{"compound": "Zr2VB6", "space_group": "R-3m", "method": "PBEsol", "longitudinal acoustic velocity (polycrystalline average) [km s⁻¹]": 9.751, "v_t (polycrystal) [km s⁻¹]": 6.206, "Debye temperature from elastic constants [K]": 964.0}
{"compound": "B1 LaSe", "method": "PET-OMAD-S (machine-learned potential)", "longitudinal acoustic velocity (polycrystalline average) [km s⁻¹]": 4.085, "v_t (polycrystal) [km s⁻¹]": 1.688, "Debye temperature from elastic constants [K]": 188.9, "expt.": "Debye temperature 231 K (NaCl type, calorimetric, from specific heat at helium temperatures)"}
{"compound": "NaCl-type ZnTe", "method": "PBEsol", "longitudinal acoustic velocity (polycrystalline average) [km s⁻¹]": 3.759, "v_t (polycrystal) [km s⁻¹]": 1.922, "Debye temperature from elastic constants [K]": 226.5, "expt.": "ZnTe (F-43m): longitudinal speed of sound 3.8 km/s (298 K), Debye temperature 225 K (from low-temperature elastic constants, on a single crystal)"}
{"compound": "layered LiRhO₂", "system": "+1.6% strain applied along the [11-20] axis", "method": "PBEsol", "longitudinal acoustic velocity (polycrystalline average) [km s⁻¹]": 5.579, "v_t (polycrystal) [km s⁻¹]": 2.846, "Debye temperature from elastic constants [K]": 450.0}